| Crystal | Symmetry | Method | Remark | Result | expt. |
|---|---|---|---|---|---|
| ReCl5 | C2/c | r2SCAN+rVV10 | - | maximum local magnetic moment 1.07 Bohr magnetons; magnetic polarization J 0.00 T; energy gain of the FM state over the most stable alternative spin configuration -4.1 meV per magnetic atom | - |
| O3-NaVO2 | - | r²SCAN | - | maximum local magnetic moment 1.47 Bohr magnetons | NaVO2 (C2/m): ordered moment = 0.98 μB (powder, for V) |
| TiNiAs | P-62m, #189 | r2SCAN+rVV10 | - | maximum local magnetic moment 0.58 Bohr magnetons; magnetic polarization J 0.00 T; modulus of the electron spin polarization P(EF) 0.0 %; energy gain of the FM state over the most stable alternative spin configuration -20 meV per magnetic atom | - |
| TlMn3AlO8 | R-3m, #166 | r²SCAN | the magnetic order is undecided | maximum local magnetic moment 2.55 Bohr magnetons; magnetic polarization J 0.00 T; energy gain of the FM state over the most stable alternative spin configuration 0.0 meV per magnetic atom | - |